With GGA-PBEsol, we obtain for IrO4Ru in Cmmm, #65 ([010] axis strained by +3%, remaining dimensions unchanged) a DOS within ~0.2 eV of E_F of 0.500 states/eV per atom, a strain energy of 13.53 meV per atom and a longitudinal stress in uniaxial tension (+) or compression (−) of 13.82 GPa.
Calculations on La2Rh3Zn in R-3m, #166 with LDA (VWN)+SOC yield a DOS within ~0.2 eV of E_F of 0.488 states/eV per atom.
Calculations on TiNb2PtCu6 in P4mm with r²SCAN yield a DOS within ~0.2 eV of E_F of 0.788 states/eV per atom.
With WC, we obtain for ReFeGe in P63/mmc a DOS within ~0.2 eV of E_F of 1.250 states/eV per atom, a spin polarization around the Fermi energy of -9.55 % and a max. atomic spin moment m_s of 1.501 μ_B.
With r2SCAN-L, we obtain for S3SbSc4 in Pmm2, #25 a DOS within ~0.2 eV of E_F of 0.518 states/eV per atom.
Calculations on C3PZr4 in R-3m, #166 with WC yield a DOS within ~0.2 eV of E_F of 0.174 states/eV per atom.
Calculations on PdAu in Pm-3m with HSE12s yield a DOS within ~0.2 eV of E_F of 0.371 states/eV per atom and an average electron speed at the Fermi level of 7.073 10⁵ m/s.
With r²SCAN, we obtain for Ta5Mn4Co in P4/mmm (remark: doubtful: two programs disagree under PBEsol) a DOS within ~0.2 eV of E_F of 0.279 states/eV per atom and a max. atomic spin moment m_s of 1.629 μ_B.
With SCAN, we obtain for InLa2Ni2 in P4/mbm, #127 (+3.6% biaxial strain parallel to (100)) a DOS within ~0.2 eV of E_F of 0.741 states/eV per atom.
With GGA-PBEsol, we obtain for GaRh2SnY in P4/nmm, #129 a DOS within ~0.2 eV of E_F of 0.710 states/eV per atom.
Calculations on molybdenum mononitride (MoN) in P6_3/mmc, #194 (-1.5% biaxial strain parallel to (11-20)) with TM yield a DOS within ~0.2 eV of E_F of 0.366 states/eV per atom.
With r²SCAN, we obtain for molybdenum phosphide (MoP) in P-6m2, #187 (+2% biaxial strain parallel to (11-20)) a DOS within ~0.2 eV of E_F of 0.383 states/eV per atom, an average electron speed at the Fermi level of 6.247 10⁵ m/s, a strain energy of 17.14 meV per atom and a mean in-plane stress σ_∥ (positive = tensile) of 9.285 GPa.
Calculations on As2HfNi2 in I4/mmm, #139 with r²SCAN yield a DOS within ~0.2 eV of E_F of 0.503 states/eV per atom.
Calculations on FeMnPtTi in Pmmm, #47 (uniaxially strained by +2.4% along [001]) with r²SCAN (remark: doubtful) yield a DOS within ~0.2 eV of E_F of 0.532 states/eV per atom, an average electron speed at the Fermi level of 3.033 10⁵ m/s, a spin polarization around the Fermi energy of -68.63 %, a max. atomic spin moment m_s of 3.666 μ_B, a strain energy of 2.438 meV per atom and a longitudinal stress in uniaxial tension (+) or compression (−) of 2.630 GPa.
Calculations on delta′-dititanium nitride ([001] axis strained by +2.4%, remaining dimensions unchanged) with WC yield a DOS within ~0.2 eV of E_F of 0.409 states/eV per atom, a strain energy of 6.727 meV per atom and a longitudinal stress in uniaxial tension (+) or compression (−) of 7.117 GPa.
With GGA-PBEsol, we obtain for Pd5Zn in P4/mmm, #123 a DOS within ~0.2 eV of E_F of 1.414 states/eV per atom.
Calculations on GaNb6Sn in Pm-3, #200 with r²SCAN yield a DOS within ~0.2 eV of E_F of 1.458 states/eV per atom.
Calculations on Ag6Pt in I4/mmm, #139 (same cell size and shape as NiAg6) with GGA-PBEsol yield a DOS within ~0.2 eV of E_F of 0.310 states/eV per atom.
With GGA-PBEsol, we obtain for B2Co2La in I4/mmm, #139 ([001] axis strained by +3%, remaining dimensions unchanged) a DOS within ~0.2 eV of E_F of 0.462 states/eV per atom, a strain energy of 6.794 meV per atom and a longitudinal stress in uniaxial tension (+) or compression (−) of 5.504 GPa.
With GGA-PBEsol, we obtain for Ni6ZnIn in P-6m2 (spins alternating (0001) planes) a DOS within ~0.2 eV of E_F of 1.624 states/eV per atom, a max. atomic spin moment m_s of 0.000 μ_B and a ΔE relative to the ferromagnetic (FM) start of 9.73 meV per Ni atom.
With r2SCAN+rVV10, we obtain for V5InC2 in Immm (on the lattice of V5AlC2) a DOS within ~0.2 eV of E_F of 0.475 states/eV per atom.
Calculations on AgLaNi4 in F-43m, #216 with PBEsol+SOC yield a DOS within ~0.2 eV of E_F of 1.100 states/eV per atom.
Calculations on GePbSi in P-3m1, #164 (+2.4% biaxial strain parallel to (0001)) with HSE yield a DOS within ~0.2 eV of E_F of 0.416 states/eV per atom and a mean in-plane stress σ_∥ (positive = tensile) of -0.657 GPa.
With r²SCAN, we obtain for Mn2CrIr2CuGa2 in P-4m2 a DOS within ~0.2 eV of E_F of 0.527 states/eV per atom, a spin polarization around the Fermi energy of -17.68 % and a max. atomic spin moment m_s of 3.671 μ_B.
Calculations on gamma′-trinickel aluminide in Pm-3m, #221 with rSCAN yield a DOS within ~0.2 eV of E_F of 0.584 states/eV per atom, an average electron speed at the Fermi level of 3.084 10⁵ m/s, a spin polarization around the Fermi energy of -63.31 % and a max. atomic spin moment m_s of 0.351 μ_B. In the lab, it shows an ordered moment of 0.075 μB (cubic Cu3Au type (L1_2), for Ni, magnetisation).
With GGA-PBEsol, we obtain for Bi2CeCoNi in P4/nmm, #129 a DOS within ~0.2 eV of E_F of 2.250 states/eV per atom, a spin polarization around the Fermi energy of 61.62 % and a max. atomic spin moment m_s of 0.406 μ_B.
With SCAN+rVV10, we obtain for CoPd2Sc in P4/mmm, #123 a DOS within ~0.2 eV of E_F of 0.250 states/eV per atom, an average electron speed at the Fermi level of 5.804 10⁵ m/s, a spin polarization around the Fermi energy of -47.06 % and a max. atomic spin moment m_s of 1.808 μ_B.
With OFR2, we obtain for YRh2GeP in I4mm a DOS within ~0.2 eV of E_F of 0.563 states/eV per atom.
With GFN1-xTB (tight binding), we obtain for titanium(II) sulfide (TiS) in P-6m2, #187 (+1.6% biaxial strain parallel to (11-20)) a DOS within ~0.2 eV of E_F of 2.282 states/eV per atom, an average electron speed at the Fermi level of 0.584 10⁵ m/s and a mean in-plane stress σ_∥ (positive = tensile) of 2.804 GPa.
With r²SCAN, we obtain for AgAl5NbW2 in C2, #5 (ε_biax = +1% in the (100) plane, all other strains zero) a DOS within ~0.2 eV of E_F of 0.501 states/eV per atom, a strain energy of 2.884 meV per atom and a mean in-plane stress σ_∥ (positive = tensile) of 2.892 GPa.
Calculations on CaSiZn in P6_3/mmc, #194 (-1.5% biaxial strain parallel to (0001)) with HSE yield a DOS within ~0.2 eV of E_F of 0.130 states/eV per atom.
Calculations on Co2Cu3 in R-3m, #166 with r²SCAN yield a DOS within ~0.2 eV of E_F of 0.459 states/eV per atom, a spin polarization around the Fermi energy of -40.15 %, a VRH shear modulus G of 71.63 GPa, a Hill Young's modulus E_H of 190.0 GPa, an elastic stiffness c11 of 316.3 GPa and an elastic stiffness c12 of 135.6 GPa.